Computed values

Task: estimate the DFT (LDA) result for Cr$_2$Hf$_2$N$_5$Nb (R3m) (-3% biaxial strain in the (0001) plane).
Answer: strain normal to the (0001) plane 3.067 %

Task: estimate the DFT-PBE result for hafnium silicate (C222$_1$).
Answer: mean electron mass 0.66 electron masses

Task: estimate the SevenNet-0 (machine-learned potential) result for PbZrO3 (Amm2) (remark: without LO-TO splitting).
Answer: top optical phonon 518 cm⁻¹

Task: estimate the PBE+U result for CoFe2CrO6 (C2/m).
Answer: lattice constant a 9.432 Å, lattice constant b 5.314 Å, lattice constant c 9.582 Å and β of the conventional cell 118.0 °

Task: estimate the DFT-PBEsol result for AlBiInP (R3m).
Answer: lattice constant a 4.322 Å, lattice constant c 21.09 Å, density 5.575 g/cm³, mean distance to the nearest neighbour 2.506 Å, shortest distance from P to its first shell of neighbours 2.360 Å and longest distance from P to its first shell of neighbours 2.613 Å

Q: What does SevenNet-l3i5 (machine-learned potential) give for Al$_2$Co$_3$Ni (Amm2)?
A: The volume is 11.6 Å³ per atom.

Task: estimate the PET-OMat-S (machine-learned potential) result for CaMnSb$_2$ (I4/mmm) (remark: not the ground state).
Answer: energy of formation -0.38 eV per atom

Task: estimate the LAK result for Co$_2$NiRuSi$_8$ (R3m) (+2% biaxial strain in the (10-10) plane, other dimensions held).
Answer: density of states within about 0.4 eV of the Fermi level 0.313 states/eV per atom

Q: What does DFT-PBEsol give for β-tin silicon (I4$_1$/amd) (+2.4% uniaxial strain along [110]) (remark: without LO-TO splitting)?
A: The top optical phonon is 326 cm⁻¹.
When unstrained Si (diamond cubic, Fd-3m) is measured, the highest zone-centre phonon is 520 cm⁻¹ (single crystal, micro-Raman).

Task: estimate the vdW-DF result for CoRh (P$\bar{6}$m2) (+1.2% biaxial strain in the (10-10) plane).
Answer: net moment 1.29 μB per atom

Q: What does DFT-r2SCAN give for Re$_2$TaTi (P2/m)?
A: The density of states within about 0.2 eV of the Fermi level is 0.489 states/eV per atom and the mean Fermi velocity is 5.363 10⁵ m/s.

Task: estimate the B3LYP result for tetradymite-type Sb$_2$SeTe$_2$ (R$\bar{3}$m) (+2.25% uniaxial strain along [11-20], other dimensions held) (remark: doubtful: the step to a band edge, which was taken from another method's bands, may not hold here).
Answer: calculated band gap 0.00 eV
In the lab, unstrained Sb2SeTe2 (R-3m) shows a band gap of 0.34 eV (296 K, optical transmission).